AgInAu2Sn [P3m1, trigonal], -1.2% (10-10) biaxial strain by DFT (PBE) → volume 23 Å³/atom
In2GaScN4 [Pm, monoclinic], at the lattice parameters of In2GaAlN4 by hybrid DFT (HSE06) → computed smallest direct gap 2.273 eV
bcc W by DFT (r2SCAN) → density of states at the Fermi level 0.352 states/eV per atom
Sn3N4 [I-43d, cubic], P = 15 GPa by PET-OMat-S (machine-learned potential) → volume 13 Å³/atom
FeCoPd [P3m1] by DFT (PBEsol) → net magnetic moment 1.6 μB/atom
Ti4CoAl7 [Imm2, orthorhombic], under biaxial strain of -4.5% in the (001) plane, other dimensions fixed by PBE+rVV10L → computed band gap 0.0 eV
Ta3NbP4 [P3m1, trigonal] by DFT (r2SCAN) → density 8.020 g/cm³, mean distance to the nearest neighbour 2.406 Å, lattice constant a 3.467 Å, lattice constant c 15.11 Å, mean distance from the P site to its 4 nearest neighbours 2.421 Å
ScAlO3 [R3, rhombohedral], R3-type order, 50% pairs of dissimilar atoms by SevenNet-0 (machine-learned potential) → bulk modulus 195 GPa; vs observed: ScAlO3 (GdFeO3-type perovskite, Pnma): bulk modulus = 218 GPa (isothermal, from high-pressure compression)
MoS2, nanosheet by PBE0@PBE → electron affinity 3.5 eV
L12 PtCu3 by LAK → volume 13 Å³/atom
HfTi3Si4 [P21/m, monoclinic], +3% (001) biaxial strain by DFT (PBE) → lattice constant a 6.847 Å, lattice constant b 3.794 Å, lattice constant c 10.01 Å, density 5.547 g/cm³, mean distance to the nearest neighbour 2.537 Å, shortest distance from Si to its first shell of neighbours 2.418 Å
CuBS2 [I-42d, tetragonal], +1% (001) biaxial strain by DFT (PBEsol) → computed smallest direct gap 1.519 eV; vs observed: unstrained CuBS2 (I-42d): band gap = 3.61 eV (powder, UV-Vis diffuse reflectance)